{"formula": "Sr₉As₁₆Te₉", "sg": "Pmn2₁", "xc": "r2SCAN+rVV10", "enthalpy of formation [eV atom⁻¹]": -1.05}
{"formula": "Sr2B2N3I", "sg": "P21", "xc": "r2SCAN+rVV10, with faces that a learned potential relaxed and DFT didn't", "5 nm particle formation energy from slabs optimized with a machine learning potential rather than DFT [eV atom⁻¹]": -1.274}
{"formula": "Nd₁₆C₂O₂₃", "sg": "P1", "xc": "DFT-r2SCAN", "volume per atom [A^3/atom]": 17.1}
{"formula": "Ni₂Co₂Fe", "sg": "Cmmm", "xc": "DFT-r2SCAN", "modulus of elasticity in shear [GPa]": 98, "E-modulus [GPa]": 255}
{"formula": "Zr₃HfSr₂Ba₂O₁₂", "sg": "Pm", "xc": "DFT-r2SCAN", "theoretical density [g/cm3]": 6.33, "decomposition energy (negative if stable) [meV atom⁻¹]": 12, "cohesive energy (E_coh) [eV atom⁻¹]": 6.86}
{"formula": "Bi₆MoNa₅Rb₁₂", "sg": "P6̄2m", "xc": "r2SCAN+rVV10", "remark": "the magnetic order is undecided", "maximum on-site magnetic moment [μB]": 3.69, "magnetization [T]": 0.06, "magnitude of the spin polarisation P at the Fermi energy [%]": 66, "energy gain of the FM state over the most stable alternative spin configuration [meV per magnetic atom]": -2}
{"formula": "ThNi2", "sg": "P6/mmm", "case": "(11-22) surface, no spin", "xc": "DFT-r2SCAN", "E_surf [J/m²]": 1.41}
{"formula": "orthorhombic Cu2GeSe3", "sg": "Imm2", "xc": "DFT-HSE06", "calculated minimum direct energy gap [eV]": 0.09, "calculated SOC-corrected band gap [eV]": 0.07, "lab value": "band gap = 0.78 eV, band gap = 0.8 eV (thermal gap)"}
{"formula": "Cr₅FeMn₂N₈", "sg": "P4/mmm", "xc": "DFT-r2SCAN", "net magnetization [Bohr magnetons per atom]": 0.00}
{"formula": "WAl₂O₆", "sg": "P4₂/mnm", "xc": "DFT-r2SCAN", "net magnetization [Bohr magnetons per atom]": 0.00}
{"formula": "Ir₂ScSi₂(103)", "sg": "I4/mmm", "xc": "DFT-r2SCAN", "E_surf [J/m²]": 1.89}
{"formula": "BiAl₄Ti₆", "sg": "P4/nmm", "xc": "DFT-r2SCAN", "theoretical density [g/cm3]": 5.30, "decomposition energy (negative if stable) [meV atom⁻¹]": 15, "cohesive energy (E_coh) [eV atom⁻¹]": 4.45, "Fermi-level density of states [per eV per atom]": 0.73}
{"formula": "In₂Mn₃Cl₈", "sg": "C2/m", "xc": "r2SCAN+rVV10", "modulus of elasticity in shear [GPa]": 5, "E-modulus [GPa]": 14}
{"formula": "BeGaAl2GeN5", "sg": "C2221", "xc": "DFT-r2SCAN", "net magnetization [Bohr magnetons per atom]": 0.00}
{"formula": "NaHoGe2Te4", "sg": "Pm", "xc": "DFT-HSE06", "remark": "4f levels left out", "calculated VBM–CBM gap [eV]": 1.23}
{"formula": "SnSeS", "sg": "P3m1", "xc": "DFT-r2SCAN", "modulus of elasticity in shear [GPa]": 16, "E-modulus [GPa]": 39}
{"formula": "Zr₂Sc₄C₅", "sg": "C2/m", "xc": "DFT-HSE06", "calculated VBM–CBM gap [eV]": 0.00}
{"formula": "Na2Ba3Ca5B6N12", "sg": "R-3m", "xc": "DFT-HSE06", "net magnetization [Bohr magnetons per atom]": 0.00}
{"formula": "MgAl7Mo8O24", "sg": "P1", "xc": "r2SCAN+U", "remark": "the magnetic order is undecided", "net magnetization [Bohr magnetons per atom]": 0.03}
{"formula": "TiLuSi(001)", "sg": "P4/nmm", "xc": "DFT-PBEsol", "E_vac − E_F [eV]": 3.13}
{"formula": "Hf3O3N2", "sg": "Cmcm", "xc": "DFT-r2SCAN", "theoretical density [g/cm3]": 9.10, "decomposition energy (negative if stable) [meV atom⁻¹]": 25, "cohesive energy (E_coh) [eV atom⁻¹]": 7.61}
{"formula": "Zn₄CuBa₄Cs₂Ge₅Si₂₄", "sg": "I4̄", "xc": "DFT-r2SCAN", "modulus of elasticity in shear [GPa]": 52, "E-modulus [GPa]": 125}
{"formula": "TiZrSrBaN₄(001)", "sg": "P4mm", "xc": "DFT-r2SCAN", "E_surf [J/m²]": 0.63}
{"formula": "MgBiSbO₆", "sg": "P4̄2₁m", "xc": "r2SCAN+rVV10", "bulk modulus B_0 [GPa]": 168}